First-principles data

compound & space group & system & theory & remark & result & experiment \\
\hline
SnTi2Hf & No. 47 & - & DFT (r2SCAN) & - & formation energy per atom -0.23 eV/atom & - \\
AlAgCs2Cl6 & No. 225 & - & PET-OMAD-S (machine-learned potential) & - & volume per atom 25.8 Å³/atom & - \\
W2TaB6 & No. 166 & - & DFT (r2SCAN) & - & volume per atom 8.9 Å³/atom & - \\
Fr2S3 & No. 36 & - & r²SCAN+D3(BJ)-ATM+SOC & - & volume per atom 35.8 Å³/atom & - \\
Li2AcBSe2S2 & Fmm2 & - & DFT (r2SCAN) & - & mass per unit volume 4.829 g/cm3; average nearest-neighbor distance ⟨d_NN⟩ 2.262 angstrom; a-axis length 9.008 angstrom; lattice parameter b 9.458 angstrom; unit-cell parameter c 7.650 angstrom; mean nearest-neighbour distance of S 1.927 angstrom & - \\
dhcp Pd & - & - & MACE-MPA-0 (machine-learned potential) & - & lowest zone-center optical phonon frequency (negative if imaginary) 55.94 cm⁻¹ & - \\
InLuY2Mg2 & No. 164 & +0.75% (0001) biaxial strain & r²SCAN+SOC & - & D(E) averaged from about 0.2 eV below to about 0.2 eV above E_F 0.724 states/eV per atom; energy relative to the unstrained structure 1.306 meV/atom; average of the two in-plane principal stresses (tension taken as positive) 1.024 GPa & - \\
ordered Cd0.8Zn0.2Te & No. 160 & - & hybrid DFT (HSE06) & - & computed E_gap 1.56 eV & Cd0.8Zn0.2Te (alloy, F-43m): band gap = 1.57 eV (300 K, optical transmission cut-on) \\
BaPd2Al & Pmmn & - & hybrid DFT (HSE06) & doubtful: it includes the strain energy of another functional's geometry & formation energy per atom -0.87 eV/atom & - \\
PdPtFe2 & No. 123 & +2.4% (001) biaxial strain & HISS & doubtful: it relaxed to a cell whose proportions differ from the given one's by over 8% & computed E_gap 0.00 eV & - \\
Cu2Ni3La & No. 65 & - & hybrid DFT (HSE06) & - & computed E_gap 0.00 eV & Cu2Ni3La (Haucke compound, P6/mmm): band gap = 0 eV (a metal, no gap) \\
B2PAs & No. 115 & +1.5% (100) biaxial strain & DFT (PBEsol) & without LO-TO splitting & maximum zone-center phonon frequency (no LO-TO splitting) 746 cm⁻¹ & - \\
AuLa2Ca & No. 166 & - & hybrid DFT (HSE06) & - & Θ_D (elastic) 102.7 K & - \\
Ru3V5 & No. 65 & - & DFT (PBEsol) & - & volume per atom 13.0 Å³/atom & - \\
NiHf2La & No. 123 & - & DFT (r2SCAN) & - & volume per atom 21.4 Å³/atom & - \\
HgCd5S5Se & No. 156 & - & Stillinger-Weber (force field) & - & elastic modulus C44 33.31 GPa; Hill-averaged Poisson ratio 0.247; longitudinal sound speed in the polycrystalline material 4.455 km s⁻¹; transverse acoustic velocity v_T in polycrystalline form 2.583 km s⁻¹; Θ_D (elastic) 290.5 K & - \\